Crystal; Space group; System; Theory; Mean atomic volume [Å^3/atom]; observed
AlB2-type HfB2; P6/mmm; at 2.5 GPa; DFT-PBEsol; 9.6; HfB2 (P6/mmm) at ambient pressure: volume 9.90 Å³/atom (diffraction)
W7Ta; P-4m2; -; PET-MAD-S 1.6 (machine-learned potential); 16.4; -
cubic ZrC; -; biaxial ε∥ = +2.25%, (001) plane; DFT-PBEsol; 13.2; unstrained ZrC (Fm-3m): volume 12.98 Å³/atom (298 K, diffraction)
Sc3TiRu4; Im-3m; -; DFT-PBEsol; 15.4; -
Al2PAs; P-4m2; -; r2SCAN+rVV10; 21.5; -
rock-salt ZrN; Fm-3m; ε_[110] = +0.5%, uniaxial; PET-OMAD-S (machine-learned potential); 11.8; unstrained ZrN (Fm-3m): volume 11.99 Å³/atom (diffraction)
ordered Cd0.5Mg0.5Se; P3m1; -; DFT-PBE; 28.2; -
AlAs; -; -; MACE-MPA-0 (machine-learned potential); 23.4; volume 22.67 Å³/atom (diffraction)